First-principles data

1. CaMgH4 in P21/m, neutral Ca-on-Mg antisite, 24-atom cell, from the pure elements: PBE formation energy -0.92 eV
2. hafnium zirconate (HfZrO4) in P-4m2, tetragonal, Zr-site Ti, 1 of 4 replaced: PBEsol ΔE_sub 1.35 eV
3. HfNi2Sb (10-10) surface in P6_3/mmc, hexagonal, 7.2 Å thick layer: r2SCAN workfunction 3.87 eV
4. covellite CuS in P63/mmc, (0001) surface, 13.5 Å film: PET-MAD-S 1.6 (machine-learned potential) E_surf 0.69 J m⁻²
5. AgSiF6 in P-1, triclinic, 2D form, 1 layer thick: PBE+D3 density of states within about 0.2 eV of the Fermi energy 0.646 states/eV per atom
6. ZrSb, (001)-cut slab, ~8 Å thick: PBEsol density of states within about 0.2 eV of the Fermi energy 0.562 states/eV per atom
7. Ge3SnSi2N8 in Pm: PBEsol (remark: doubtful) direction-averaged hole mass mh (harmonic mean) 1.792 m_e
8. IrPt3Si4 in Pm, monoclinic: PET-OMAD-S (machine-learned potential) Hill-averaged shear modulus GH 78.18 GPa, Young's modulus (Voigt–Reuss–Hill average) 207.2 GPa, Hill-averaged Poisson ratio 0.325
9. NiAg (11-20) surface in P-6m2, hexagonal, 4.0 Å thick layer: PBEsol (remark: doubtful) density of states within about 0.2 eV of the Fermi energy 1.250 states/eV per atom, largest local magnetic moment (spin contribution) 0.670 μB
10. ZrRuSi in P-62m, hexagonal: MACE-MPA-0 (machine-learned potential) volume per atom 16.2 Å³ per atom [measured: volume = 15.78 Å³/atom (diffraction)]
11. SnSiGe2 in P6_3mc, hexagonal, Sn-site Nb, with 25% niobium and +0.8% equibiaxial strain parallel to (0001) in the ordered crystal's frame: PW91 density of states within about 0.4 eV of the Fermi energy 0.268 states/eV per atom
12. cesium monosilicide (CsSi) in Cmcm, orthorhombic, (001) surface, 9.7 Å thick layer: SCAN workfunction 1.80 eV
13. Ga3AlAs4 (11-20) surface in R3m, rhombohedral, 10.0 Å thick layer: r2SCAN (remark: doubtful: it includes the strain energy of another functional's geometry) E_surf 0.76 J m⁻²
14. chalcopyrite CuInSe2 in I-42d: PBEsol unit cell dimension a 5.776 angstrom, lattice constant c 11.59 angstrom [measured: a = 5.782 Å (chalcopyrite)]
15. carborundum (SiC) in P6_3/mmc, hexagonal, (11-20) surface, 5.7 Å thick layer: non-SCC DFTB (tight binding) E_surf 1.66 J m⁻² [measured: SiC (hexagonal, P63mc): mean surface energy = 3 J/m²]
16. ReSSe in P-3m1, trigonal, 2D form, 1 layer thick: LDA workfunction 4.54 eV
17. diamond cubic elemental tin (111) surface, slab thickness 15.1 Å, H-passivated: r2SCAN conduction band minimum below the vacuum level 4.45 eV
18. Ag2O in P42/nnm, Pt substituting for Ag, under -0.8% of biaxial strain in the (001) plane, 1 in 16: WC (remark: doubtful: the moment doesn't fit the electron count, so bands are partly filled on this k-mesh) total magnetization of the cell 0.575 μB, largest local magnetic moment (spin contribution) 0.194 μB
19. GeSiN2O (010) surface in Cm, monoclinic, 7.5 Å thick layer: PBE+D3(BJ) (remark: doubtful: it includes the strain energy of another functional's geometry) E_surf 2.07 J m⁻²
20. Ga6P3Sb2As (100) surface in C2, monoclinic, 12.3 Å thick layer: HSE06@PBE theoretical minimum direct energy gap 1.436 eV
21. Y3In2N5 in R-3m: PBE theoretical largest energy gap near the Fermi level 1.502 eV, theoretical energy gap between occupied and unoccupied states 1.502 eV
22. Ta2TiC3 (001) surface in Immm, orthorhombic, 14.1 Å thick layer: PBE density of states within about 0.2 eV of the Fermi energy 0.330 states/eV per atom
23. IrCoAl2 (110) surface in Fm-3m, cubic, 12.4 Å thick layer: LDA (remark: doubtful: it includes the strain energy of another functional's geometry) E_surf 2.48 J m⁻²
24. ScInN2 in P2/m, monoclinic, neutral Sc-on-In antisite (site 2 of 2), pure-element reservoirs, 24-atom supercell: PBEsol formation energy -4.37 eV